Sn substituting for As (site 2 of 2) in In4PAs3 (space group Amm2) (8.33% Sn) was studied in PBEsol, where its lattice parameter a equals 4.291 Å, its unit-cell parameter b equals 8.527 Å, its lattice parameter c equals 12.21 Å, its mean distance between the dopant and its 4 nearest neighbours equals 2.748 Å and its relative change in volume per atom equals 1.404 %.

The (110) facet of cubic CuNi₂Zn (space group Fm-3m) (8.0 Å thick) was studied in LDA (remark: doubtful), where its electronic density of states near the Fermi level (within about 0.2 eV) equals 0.544 states/eV per atom.

Within PBEsol, a two-dimensional crystal of GaIn₃SSe₃ is found to have a ΔH_f of -0.5 eV per atom.

Within PBE, a two-dimensional crystal of trigonal Hf₃S₄Se₄Zr (space group P3m1) (2 monolayers) is found to have an electron affinity χ of 5.2 eV.

A two-dimensional crystal of tetragonal ILaO (space group P4/nmm) (2 monolayers) was studied in HSE06@PBE, where its ionisation energy equals 7.1 eV.

Within PBEsol, a sheet of HfZrS4 is found to have a lattice parameter a of 3.616 Å, a unit-cell parameter b of 6.257 Å, a mean nearest-neighbour (NN) spacing of 2.534 Å, a thickness between the outermost atoms of 2.900 Å and a mean interatomic distance between sulfur and its 3 nearest neighbouring atoms of 2.540 Å.

A neutral V(Al) center in AlB2-type Al₂Th (36 atoms/cell) was studied in r2SCAN, where its electronic density of states near the Fermi level (within about 0.4 eV) equals 0.379 states/eV per atom.

Within PET-OMAD-S+D3(BJ) (machine-learned potential), Mg4Sn3SiN8 (space group P3m1) is found to have an average volume per atom of 13 Å3/atom.

The (11-20) surface of Sn2GePb (space group P3m1) (4.5 Å film) was studied in PBEsol, where its ionisation energy equals 4.4 eV.

The (11-20) facet of trigonal B₂NP (space group P3m1) (8.6 Å thick) was studied in PET-MAD-S 1.6 (machine-learned potential), where its E_surf equals 0.0 J/m2.

Within r²SCAN+rVV10, Cd substituting for Zn in B2 MnZn (space group Pm-3m) (1 in 16) is found to have an electronic density of states near the Fermi level (within about 0.4 eV) of 0.393 states/eV per atom, a total spin moment m_s of the cell of 0.000 μ_B and a highest spin magnetic moment among all atomic sites of 3.808 μ_B.

orthorhombic AlIn₂N₅Sc₂ (space group Imm2) was studied in PBEsol, where its calculated widest band gap in the vicinity of the Fermi level equals 1.427 eV and its calculated electronic gap between occupied and empty levels equals 1.427 eV.

Within r2SCAN, a neutral Al-on-Ti antisite (site 2 of 3) in Ti4Nb3Al9 (space group P4/mmm) (32-atom cell) is found to have a mean outward NN displacement Δr around the defect of -0.013 Å and a max. displacement of host atoms of 0.091 Å.

rhombohedral CdHgSeTe (space group R3m) was studied in MACE-MPA-0+D3(BJ) (machine-learned potential), where its average volume per atom equals 32 Å3/atom.

Within r²SCANh, a neutral Si-on-Ge antisite in GeSi4 (space group R-3m) (30-atom cell) is found to have a calculated widest band gap in the vicinity of the Fermi level of 1.228 eV and a calculated electronic gap between occupied and empty levels of 1.228 eV. When Si0.8Ge0.2 (alloy, amorphous) is measured, the optical gap is 1.62 eV (film, hydrogenated (a-Si1-xGex:H), glow discharge).

A neutral V(N) center in willemite-II N₄Si₃ (space group I-43d) (Si-rich case, periodic cell with 28 atoms) was studied in r2SCAN (remark: doubtful: it includes the strain energy of another functional's geometry), where its defect formation enthalpy ΔH_f equals 3.9 eV.

The (001) facet of orthorhombic Cu₂Ti (space group Cmcm) (4.4 Å thick) was studied in r2SCAN, where its mean nearest-neighbour (NN) spacing equals 2.510 Å, its distance between the top and bottom atomic planes of the slab equals 2.246 Å and its smallest interatomic separation equals 2.492 Å.

Within PBEsol, an In(W) center in a sheet of Te₂W (In doping level: 8.33%) is found to have a total spin moment m_s of the cell of 0.991 μ_B and a highest spin magnetic moment among all atomic sites of 0.123 μ_B.

A sheet of alpha-SnSe (space group Pnma) (2 layers) was studied in LDA, where its electron affinity χ equals 3.8 eV. As measured, SnSe (orthorhombic (GeS-type, Pnma)) has an electron affinity of 4.03 eV ((100) face, photoemission plus optical absorption).

monoclinic GeSiW (space group Cm) was studied in LDA, where its electronic density of states near the Fermi level (within about 0.4 eV) equals 0.199 states/eV per atom.

Within LDA, the (010) facet of monoclinic Al₂GaInN₄ (space group Cm) (8.1 Å thick) (remark: doubtful: it includes the strain energy of another functional's geometry) is found to have an E_surf of 2.0 J/m2.

Within rVV10, Se (space group C2) is found to have a bulk modulus K of 26 GPa. As measured, Se (P3121) has a bulk modulus of 8.3 GPa (298 K).

Within PBEsol, the (100) surface of TaWO4 (space group Cmmm) (3.5 Å film) is found to have a work function φ of 6.1 eV.

A two-dimensional crystal of monoclinic Se₄SnTi (space group C2/m) (1L nanosheet) was studied in LDA, where its work function φ equals 5.9 eV.